Calculated properties

Compound	Space group	System	experimental value	Functional	Remark	Result
wolframite-type MgWO4	#13	-	density 6.89 g/cm³	r2SCAN	-	crystallographic density D_x 6.89 g/cm^3; decomposition energy ΔE_d (compound minus competing phases) -116 meV atom⁻¹; cohesive energy (E_coh) 6.16 eV per atom
hexagonal Li3SbSe3	#173	-	-	PBE	-	shear modulus μ 7.5 GPa; Young's modulus of elasticity 19 GPa
SrIF	P4/nmm	-	-	PBE0	-	calculated E_g^dir 6.16 eV; crystallographic density D_x 4.45 g/cm^3; decomposition energy ΔE_d (compound minus competing phases) -28 meV atom⁻¹
tetragonal Rb2NaHoF6	#87	-	-	r2SCAN	4f moments left out	magnetic moment per atom 0.00 μB/atom
monoclinic V4FeOsSi2	#6	-	-	r2SCAN	-	volume per atom 12.5 A^3/atom
Cs7PdP2	Cmcm	-	-	r2SCAN	-	volume per atom 75.7 A^3/atom
trigonal AcCoBr	#164	-	-	r²SCAN+rVV10	-	calculated E_gap 0.00 eV
triclinic CaMgP2Se6	#2	-	-	r²SCAN+rVV10	-	crystallographic density D_x 4.20 g/cm^3; cohesive energy (E_coh) 3.57 eV per atom
SrLaCuFeO5	Pmmm	-	-	r2SCAN	-	volume per atom 12.7 A^3/atom
CaPt(CN)2	P21/m	-	-	r2SCAN	-	heat of formation -0.40 eV per atom
cubic Ag2Se	#216	-	Ag2Se (P212121): volume 19.80 Å³/atom (diffraction)	PBE	-	volume per atom 103.8 A^3/atom
monoclinic NaCrSi2O6	#15	double counting: following, kelvin: 600	-	PBEsol+DMFT at 600 K, paramagnetic	-	largest long-lived local moment along one axis in paramagnetic DMFT 2.9 Bohr magnetons; maximum root-mean-square z component of the instantaneous local moment in DMFT 3.07 Bohr magnetons
Na2ZnWO5	P4/nmm	-	-	r2SCAN	-	bulk modulus B 79 GPa
monoclinic Te4O11F2	#5	-	-	r2SCAN	-	heat of formation -1.06 eV per atom
CuZnBS3	C2221	-	-	HSEsol	-	calculated E_gap 2.85 eV
YCoNi4	P6/mmm	temperature: 300	-	PET-OMat, anharmonic (SCPH), static frequency at 300 K, on a structure that the potential relaxed and DFT didn't	-	static frequency of the lowest-lying zone-centre optic mode at room temperature by SCPH with a machine-learning interatomic potential 78 1/cm
tetragonal CsAgH2	#140	-	-	AFQMC on cohesion (against r²SCAN)	-	AFQMC correction to the cohesive energy -0.01 eV per atom
orthorhombic Li2FeSiO4	#31	-	-	PBE	-	heat of formation -2.12 eV per atom
rhombohedral MgGaSbTe	#160	-	-	r²SCAN+rVV10	-	crystallographic density D_x 4.62 g/cm^3; cohesive energy (E_coh) 3.11 eV per atom
monoclinic Lu2Co2AlSi3	#8	-	-	r2SCAN	-	heat of formation -0.67 eV per atom
fluorite CdF2	Fm-3m	-	smallest direct gap 8.4 eV	HSE06	-	calculated E_g^dir 5.83 eV
rhombohedral NaCu4S3	#166	-	-	r2SCAN	-	heat of formation -0.48 eV per atom
orthorhombic K2NaCuGe4	#59	-	-	PBE	-	volume per atom 28.6 A^3/atom
La2O2(O2)	C2/m	-	-	r2SCAN	-	calculated E_g^dir 4.21 eV
monoclinic Na3Tl2Pb2F9	#12	-	-	r2SCAN	-	heat of formation -2.47 eV per atom
Co2PtZn2	I4/mmm	double counting: fixed, kelvin: 600	-	PBEsol+DMFT at 600 K with a fixed double counting	-	minimum of the magnetic-ion character at the VBM and at the CBM (DMFT, 0 if gapless or if the gap is set by a wide band) 0.0 %
monoclinic TlAg4CuSe3	#3	-	-	r2SCAN	-	volume per atom 21.4 A^3/atom
orthorhombic HfMnNi2Be2	#65	-	-	r2SCAN	-	heat of formation -0.33 eV per atom
orthorhombic BaFe2O4	#40	element: Fe	-	PBEsol+U+V (U and V by linear response)	-	largest magnetic moment on any atom calculated with PBEsol+U+V 3.57 Bohr magnetons
monoclinic CuBS2	#14	-	-	r2SCAN	-	crystallographic density D_x 3.90 g/cm^3; decomposition energy ΔE_d (compound minus competing phases) 140 meV atom⁻¹; cohesive energy (E_coh) 4.30 eV per atom
tetragonal CsV2HS2	#123	element: V	-	PBEsol+U+V	-	average linear-response Hubbard U 5.54 eV; average metal–ligand intersite Hubbard V from linear response 0.28 eV; PBEsol+U+V d-orbital weight at the VBM 32 %
rhombohedral LiVNi4Ga4	#166	-	-	r2SCAN	-	bulk modulus B 148 GPa